InSbS3, sheet, on the lattice of InSbSe3
functional: DFT-PBEsol
calculated minimum direct band gap: 1.305 eV

Mg3SbH3 [#221]
functional: hybrid DFT (HSE06)
calculated minimum direct band gap: 2.334 eV

YNbO4 [#4]
functional: DFT-PBEsol
calculated minimum direct band gap: 2.877 eV
experiment: YNbO4 (monoclinic fergusonite, C2/c): band gap = 4.56 eV (powder, 300 K, diffuse reflectance)

3R-MoSSe [#160], (0001) biaxial strain, ε = -2%
functional: rVV10
calculated minimum direct band gap: 1.866 eV

cubic K3Sb
functional: GW (G0W0@PBE)
calculated minimum direct band gap: 1.588 eV
experiment: band gap = 1.4 eV (cubic, p-type photocathode)

wurtzite SiC, starting from the wurtzite structure
functional: PBE+D3
calculated minimum direct band gap: 3.971 eV
experiment: SiC (3C, F-43m): smallest direct gap = 6.0 eV (298 K)

ScSiGeNbO8 [#119]
functional: DFT (r2SCAN)
calculated minimum direct band gap: 3.765 eV

Mo2SeTe3 [P3m1]
functional: LDA (VWN)
calculated minimum direct band gap: 0.914 eV

zinc-blende Si0.5Ge0.5, (110) biaxial strain, ε = +2.4%
functional: DFT-PBE
calculated minimum direct band gap: 0.699 eV

ordered Si0.125Ge0.875 [#25], [100]–[010] shear strain: +1.5%
functional: HSEsol
calculated minimum direct band gap: 0.622 eV

orthorhombic RuTe2, under uniaxial strain of +3.6% in the [100] direction, other dimensions fixed
functional: PBE+rVV10L
remark: doubtful: the gap is so narrow that the bands may be crossed or inverted
calculated minimum direct band gap: 0.915 eV

Mg4H2O5 [#164], under uniaxial strain of +1.5% in the [1-100] direction, other dimensions fixed
functional: r2SCAN+rVV10
calculated minimum direct band gap: 4.937 eV

Bi2O2Se [#139], +0.75% uniaxial strain parallel to [001]
functional: HSEsol
calculated minimum direct band gap: 2.017 eV

CaPbZr2O6 [#123]
functional: hybrid DFT (HSE06)
calculated minimum direct band gap: 4.057 eV

LiNbO3-type LiTaO3
functional: DFT (LDA)
calculated minimum direct band gap: 3.611 eV
experiment: smallest direct gap = 4.9 eV (298 K)

K2TaNbO6 [P4mm], +1.5% uniaxial strain along [100], other dimensions held
functional: GLLB-SC
calculated minimum direct band gap: 4.257 eV